DFT-PBEsol run on orthorhombic Sc2GeSe [Cmcm] finished: computed VBM–CBM gap = 0.0 eV
DFT-HSE06 run on monoclinic Li2LaSbTe3S [Pm] finished: computed VBM–CBM gap = 1.4 eV
DFT-HSE06 run on Cs2PtC6N6 [P-31m] finished: computed VBM–CBM gap = 7.3 eV
HSE06+D3(BJ) run on monoclinic C2H4N4 [P21/c] finished: computed VBM–CBM gap = 6.2 eV
TASK run on cubic Ta7Ni [Im-3m] finished: computed VBM–CBM gap = 0.0 eV
HSE12s run on monoclinic Cu2CdSnSeTe3 [Cm], -3% uniaxial strain along [100] finished: computed VBM–CBM gap = 0.6 eV
DFT-HSE06 run on triclinic Zn4HgSeTe4 [P1], +2.4% biaxial strain in the (001) plane finished: computed VBM–CBM gap = 1.4 eV
PBE0-1/3 run on rhombohedral SrBiFeNbO6 [R3], -2.25% biaxial strain in the (0001) plane finished: computed VBM–CBM gap = 3.6 eV
DFT (LDA) run on Sr4PBiO [I4mm] finished: computed VBM–CBM gap = 1.0 eV
GW (G0W0@HSE06) run on orthorhombic CsYHgSe3 [Cmcm], +0.75% uniaxial strain along [010] finished: computed VBM–CBM gap = 2.8 eV; vs lab value: unstrained CsYHgSe3 (orthorhombic, Cmcm): band gap 2.54 eV (single crystal, (001) face, measured on (001) crystal face)
DFT-HSE06 run on 2H-AgAlO2, +2.25% shear strain between [0001] and [11-20] finished: computed VBM–CBM gap = 2.9 eV; vs lab value: unstrained AgAlO2 (β, cristobalite type): band gap 2.95 eV
DFT-PBEsol run on orthorhombic LaPtAlGe [Cmcm], +2% uniaxial strain along [010], other dimensions held finished: computed VBM–CBM gap = 0.0 eV
DSH run on monoclinic benzene (C6H6) [P21/c] finished: computed VBM–CBM gap = 7.2 eV
DFT-r2SCAN run on orthorhombic Cu4Hg2SnGeSe8 [Amm2], +0.75% shear strain between [010] and [100] finished: computed VBM–CBM gap = 0.0 eV
N12 run on Ir3Fe [Cmcm], -1% biaxial strain in the (001) plane finished: computed VBM–CBM gap = 0.0 eV
WC run on trigonal Ga2Al2NP3 [P3m1] (remark: doubtful: the gap is so narrow that the bands may be crossed or inverted) finished: computed VBM–CBM gap = 0.1 eV
TASK run on orthorhombic BaGa2B2O7 [Cmcm] finished: computed VBM–CBM gap = 6.2 eV
DD-RSH-CAM run on hexagonal CsRbLa2O4 [P-6m2], -1% uniaxial strain along [1-100] finished: computed VBM–CBM gap = 5.6 eV
DD-RSH-CAM run on monoclinic C4H6O [C2/c] finished: computed VBM–CBM gap = 8.1 eV
DFT-HSE06 run on cubic Cs2PdH6 [Fm-3m], on the lattice of Rb2PdH6 finished: computed VBM–CBM gap = 4.2 eV
AM05 run on In3GaSn4 [Cmmm] finished: computed VBM–CBM gap = 0.0 eV
HSE12s run on hexagonal ZnTe [P63mc], -2% uniaxial strain along [11-20] finished: computed VBM–CBM gap = 2.3 eV; vs lab value: ZnTe (P63mc): band gap 2.3 eV (nanostructure, micro-photoluminescence of single nanowires at room temperature)
TASK run on trigonal Ti3Si5C8 [P3m1], +2% biaxial strain in the (11-20) plane, other dimensions held finished: computed VBM–CBM gap = 1.2 eV
r2SCAN-L run on orthorhombic CaYCo2Ga [Imm2] finished: computed VBM–CBM gap = 0.0 eV